r2SCAN gives Ru₂SrGeAs (Cm) a D_calc of 7.519 g cm⁻³, an average distance from each atom to its closest neighbor of 2.599 Å, a cell length a of 10.67 Å, a b of 6.019 Å, a unit-cell edge length c of 10.48 Å and an angle β between the conventional lattice vectors a and c of 120.6 degrees.

r2SCAN predicts that HfVMo2N2 (Amm2) has a D_calc of 9.884 g cm⁻³, an average distance from each atom to its closest neighbor of 2.004 Å, a cell length a of 3.012 Å, a b of 7.138 Å, a unit-cell edge length c of 7.022 Å and a ⟨d⟩ from the Hf site to its 3 NNs of 2.224 Å.

r2SCAN predicts that Mo₂NbSiC₄ (P3m1) (30% unlike-species pairs, P3m1 ordering) has a D_calc of 5.961 g cm⁻³ and an average distance from each atom to its closest neighbor of 1.968 Å.

PBEsol predicts that MoNi3Cu4 (P-4m2) has a D_calc of 9.499 g cm⁻³, an average distance from each atom to its closest neighbor of 2.477 Å, a cell length a of 3.656 Å, a unit-cell edge length c of 6.882 Å and a ⟨d⟩ from the Mo site to its 12 NNs of 2.558 Å.

r2SCAN gives CrMn8 (I4/mmm) (remark: doubtful: a missing or small moment may come from starting with too little spin, or none) a D_calc of 8.575 g cm⁻³, an average distance from each atom to its closest neighbor of 2.414 Å, a cell length a of 7.401 Å, a unit-cell edge length c of 3.475 Å and a ⟨d⟩ from the Mn site to its 12 NNs of 2.460 Å.

r2SCAN gives WGeO₄ (P4̄2₁m) a D_calc of 8.602 g cm⁻³, an average distance from each atom to its closest neighbor of 1.914 Å, a cell length a of 4.446 Å, a unit-cell edge length c of 6.261 Å and a ⟨d⟩ from the W site to its 6 NNs of 2.017 Å.

PBEsol gives Zn₅Gd (P6/mmm) a D_calc of 8.132 g cm⁻³, an average distance from each atom to its closest neighbor of 2.644 Å, a cell length a of 5.248 Å, a unit-cell edge length c of 4.146 Å and a ⟨d⟩ from the Gd site to its 18 NNs of 3.239 Å. Experiment gives it a = 5.383, c = 4.215 Å (diffraction).

r2SCAN gives CsAuC2 (P42/mmc) a D_calc of 4.927 g cm⁻³, an average distance from each atom to its closest neighbor of 1.980 Å, a cell length a of 5.181 Å and a unit-cell edge length c of 8.886 Å.

r2SCAN gives In₃Mg₄Ge (P4/mmm) a D_calc of 4.950 g cm⁻³, an average distance from each atom to its closest neighbor of 3.070 Å, a cell length a of 3.184 Å, a unit-cell edge length c of 17.02 Å and a ⟨d⟩ from the Ge site to its 12 NNs of 3.019 Å.

PBEsol gives PdNiPt₁₀ (C2/m) a D_calc of 19.78 g cm⁻³ and an average distance from each atom to its closest neighbor of 2.652 Å.

r2SCAN gives Ni₈RhTi₂ (C2/m) a D_calc of 8.769 g cm⁻³, an average distance from each atom to its closest neighbor of 2.461 Å, a cell length a of 12.94 Å, a b of 3.573 Å, a unit-cell edge length c of 5.677 Å and an angle β between the conventional lattice vectors a and c of 105.4 degrees.

rVV10 predicts that VTa₃S₆Se₂ (P3m1) has a D_calc of 6.407 g cm⁻³, an average distance from each atom to its closest neighbor of 2.497 Å, a cell length a of 3.370 Å, a unit-cell edge length c of 24.87 Å and a ⟨d⟩ from the Ta site to its 6 NNs of 2.522 Å.

PBEsol gives TiZr2CrN4 (R3m) a D_calc of 6.828 g cm⁻³, an average distance from each atom to its closest neighbor of 2.156 Å, a cell length a of 3.108 Å, a unit-cell edge length c of 29.50 Å and a ⟨d⟩ from the Zr site to its 6 NNs of 2.245 Å.

r2SCAN predicts that ordered SrCoGe₀.₅Si₀.₅ (P4mm) has a D_calc of 4.667 g cm⁻³, an average distance from each atom to its closest neighbor of 2.569 Å, a cell length a of 3.926 Å, a unit-cell edge length c of 9.091 Å and a ⟨d⟩ from the Co site to its 4 NNs of 2.283 Å.

HSE06 predicts that Zn₂Pb₄N₂AsP (Pm) has a D_calc of 7.781 g cm⁻³, an average distance from each atom to its closest neighbor of 2.262 Å, a cell length a of 6.357 Å, a b of 3.843 Å, a unit-cell edge length c of 9.650 Å and an angle β between the conventional lattice vectors a and c of 98.14 degrees.

r2SCAN predicts that In₅B₃As₅Sb₃ (R3m) has a D_calc of 5.547 g cm⁻³, an average distance from each atom to its closest neighbor of 2.425 Å, a cell length a of 4.100 Å, a unit-cell edge length c of 83.08 Å and a ⟨d⟩ from the B site to its 4 NNs of 2.376 Å.

r2SCAN predicts that AuMo₄ (Fmmm) has a D_calc of 12.05 g cm⁻³, an average distance from each atom to its closest neighbor of 2.717 Å, a cell length a of 3.197 Å, a b of 4.409 Å, a unit-cell edge length c of 22.71 Å and a ⟨d⟩ from the Mo site to its 14 NNs of 2.923 Å.

r2SCAN predicts that GaNiPdSc (P6₃mc) has a D_calc of 7.419 g cm⁻³, an average distance from each atom to its closest neighbor of 2.560 Å, a cell length a of 4.162 Å, a unit-cell edge length c of 8.350 Å and a ⟨d⟩ from the Pd site to its 11 NNs of 2.719 Å.

r2SCAN predicts that TiAg₂K₂S₄ (P1) has a D_calc of 3.425 g cm⁻³, an average distance from each atom to its closest neighbor of 2.524 Å, a cell length a of 7.377 Å, a b of 8.209 Å and a unit-cell edge length c of 8.303 Å.

HSE06 gives davemaoite (calcium metasilicate) (Pm3̄m) (under biaxial strain of -1.5% in the (001) plane) a D_calc of 4.310 g cm⁻³, an average distance from each atom to its closest neighbor of 1.914 Å, a shortest center-to-vertex distance in the Ca coordination polyhedron of 2.486 Å, a longest center-to-vertex distance in the Ca coordination polyhedron of 2.523 Å and a lattice strain perpendicular to the (001) planes of 1.381 %. In experiments on unstrained CaSiO3 (perovskite, Pm-3m), the density is 4.25 g/cm³.

r2SCAN gives Ir₄AgNi₂ (Imm2) a D_calc of 17.14 g cm⁻³, an average distance from each atom to its closest neighbor of 2.596 Å, a cell length a of 2.709 Å, a b of 3.733 Å, a unit-cell edge length c of 19.04 Å and a ⟨d⟩ from the Ir site to its 12 NNs of 2.678 Å.

PBEsol gives Cu₅Ir₃ (P4mm) a D_calc of 14.77 g cm⁻³, an average distance from each atom to its closest neighbor of 2.550 Å, a cell length a of 3.745 Å, a unit-cell edge length c of 7.168 Å and a ⟨d⟩ from the Ir site to its 12 NNs of 2.638 Å.

r2SCAN predicts that Ta3SnC4 (Pm) has a D_calc of 10.62 g cm⁻³, an average distance from each atom to its closest neighbor of 1.911 Å, a cell length a of 4.733 Å, a b of 2.870 Å, a unit-cell edge length c of 8.280 Å and an angle β between the conventional lattice vectors a and c of 99.48 degrees.

PBEsol predicts that Pt₂Ni₇ (P6̄2m) has a D_calc of 12.53 g cm⁻³, an average distance from each atom to its closest neighbor of 2.413 Å, a cell length a of 6.917 Å, a unit-cell edge length c of 2.562 Å and a ⟨d⟩ from the Pt site to its 11 NNs of 2.552 Å.